First-principles data

Ge5Si9 [R3m], under uniaxial strain of -1.5% in the [0001] direction
functional: GFN1-xTB (tight binding)
average volume per atom: 22.6 Å^3/atom

Ti4MoN5 [C2/m], -3% equibiaxial strain in (001), other strain components zero
functional: PBEsol
average nearest-neighbor distance ⟨dNN⟩: 2.041 Å
shortest Ti–neighbor distance in the first coordination shell: 2.018 Å
longest Ti bond length in the first coordination shell: 2.154 Å

PbCl2 [Fm-3m], uniaxial ε_[110] = +3%, ε⊥ = 0
functional: GW (G0W0 from PBEsol)
calculated energy gap: 4.47 eV
experiment: unstrained PbCl2 (orthorhombic, Pnma): band gap 4.88 eV (298 K)

SrGaAl2Si [P-3m1], under uniaxial strain of +1% in the [1-100] direction
functional: RPBE
density of states within about 0.2 eV of the Fermi energy: 0.312 states/eV per atom

CdHfBi2 [R-3m]
functional: r2SCAN
density of states within about 0.2 eV of the Fermi energy: 0.363 states/eV per atom
average band velocity magnitude at EF: 7.928 10⁵ m/s

ReMoO6 [P4212]
functional: MACE-MPA-0 (machine-learned potential)
lowest optical phonon frequency at Γ (imaginary shown as negative): -164.1 cm^-1

Al2Cu [P-3m1], under uniaxial strain of +1.5% in the [1-100] direction
functional: revPBE
density of states within about 0.2 eV of the Fermi energy: 0.248 states/eV per atom
average band velocity magnitude at EF: 10.28 10⁵ m/s
strain energy Es: 1.147 meV atom⁻¹
uniaxial stress (tension positive): 1.772 GPa

CsRbGe2Cl6 [Pm], uniaxial ε_[100] = +1.6%, ε⊥ = 0
functional: HSE06
calculated energy gap: 4.70 eV

LaScGaN3 [P3m1]
functional: PBE
average volume per atom: 13.1 Å^3/atom

HfSnSi2O8 [I-4m2]
functional: PBEsol
average volume per atom: 10.7 Å^3/atom

PbSiGe2 [P3m1]
functional: PET-OMat-S (machine-learned potential)
average volume per atom: 27.4 Å^3/atom

VMn2Sn [Ama2]
functional: MACE-MPA-0 (machine-learned potential)
lowest optical phonon frequency at Γ (imaginary shown as negative): 27.13 cm^-1

AgInCl4 [C2/m]
functional: PBEsol+D3(BJ)
calculated direct band gap: 1.758 eV

In3GaAs4 [P3m1]
functional: PBEsol
heat of formation: -0.20 eV atom⁻¹

WMoS3Te [P3m1], biaxially strained by -1.5% in the (0001) plane
functional: HSE06
calculated energy gap: 0.84 eV

AgC12, nanosheet
functional: LDA
calculated energy gap: 0.00 eV

KAsO2 [R-3m]
functional: PBE
directional harmonic mean hole mass ⟨1/mh*⟩⁻¹: 2.207 m_e

Li2CuSb [Fm-3m]
functional: PBEsol
cell parameter a: 6.250 Å
ρ: 5.419 g/cm3
average nearest-neighbor distance ⟨dNN⟩: 2.706 Å

Li2TaSbO6 [R-3]
functional: PBE
heat of formation: -2.15 eV atom⁻¹

InAlN2 [P-4m2]
functional: GW (G0W0 from PBE)
calculated energy gap: 2.07 eV
experiment: Al0.5In0.5N (alloy, wurtzite, P63mc): optical gap 2.56 eV (film, sputtered on sapphire, degenerate n-type 10^20-10^21 cm-3, Burstein-Moss shifted)

Ge5SiN8 [R-3m]
functional: MACE-MPA-0 (machine-learned potential)
c44: 144.2 GPa

NbMnC [Pnc2], uniaxial ε_[001] = +3.6%, ε⊥ = 0
functional: PBEsol
average nearest-neighbor distance ⟨dNN⟩: 2.059 Å
shortest C–neighbor distance in the first coordination shell: 2.044 Å
longest C bond length in the first coordination shell: 2.150 Å

tridymite-type AlPO4 [P63mc], biaxially strained by -1.2% in the (0001) plane
functional: PBE
cell parameter a: 5.272 Å
cell length c: 8.794 Å
ρ: 1.913 g/cm3
average nearest-neighbor distance ⟨dNN⟩: 1.558 Å
shortest Al–neighbor distance in the first coordination shell: 1.725 Å
longest Al bond length in the first coordination shell: 1.734 Å
experiment: unstrained AlPO4 (trigonal, P3121): density 2.556 g/cm³ (single crystal, 298 K)

TaNbO4 [P-421m]
functional: PET-OMat-S (machine-learned potential)
bulk modulus K: 228 GPa

CoNi3Mn4O12 [C2/m]
functional: PBE+U
heat of formation: -1.45 eV atom⁻¹

Al3V2As3 [R32]
functional: PBEsol
heat of formation: -0.06 eV atom⁻¹

HfNbO4 [I-4m2]
functional: MACE-MPA-0 (machine-learned potential)
lowest optical phonon frequency at Γ (imaginary shown as negative): 77.09 cm^-1

4H-Ge [P63/mmc], -1% biaxial strain in the (0001) plane
functional: PBEsol
cell parameter a: 3.977 Å
cell length c: 13.22 Å
ρ: 5.330 g/cm3
average nearest-neighbor distance ⟨dNN⟩: 2.445 Å
shortest Ge–neighbor distance in the first coordination shell: 2.445 Å
longest Ge bond length in the first coordination shell: 2.475 Å
experiment: unstrained Ge (4-layer polytype, P63/mmc): a = 3.99, c = 13.107 Å (powder X-ray diffraction refinement); unstrained Ge (fcc, Fd-3m): density 5.32 g/cm³ (293 K)

Ca2TiSnO6 [Pmm2]
functional: PBEsol
remark: doubtful: it includes the strain energy of another functional's geometry
heat of formation: -2.62 eV atom⁻¹

InAu7O4 [C2/m]
functional: PBE
remark: doubtful
cell parameter a: 7.235 Å
average nearest-neighbor distance ⟨dNN⟩: 2.113 Å
shortest O–neighbor distance in the first coordination shell: 2.067 Å
longest O bond length in the first coordination shell: 2.130 Å

tetragonal PbTiO3
functional: PBE
remark: doubtful: it relaxed to a cell whose proportions differ from the given one's by over 8%
electron effective mass: 1.03 m_e

4H-SiC, biaxially strained by +1% in the (0001) plane
functional: HSE06@PBE
calculated direct band gap: 4.414 eV
experiment: unstrained SiC (3C, F-43m): smallest direct gap 6.0 eV (298 K)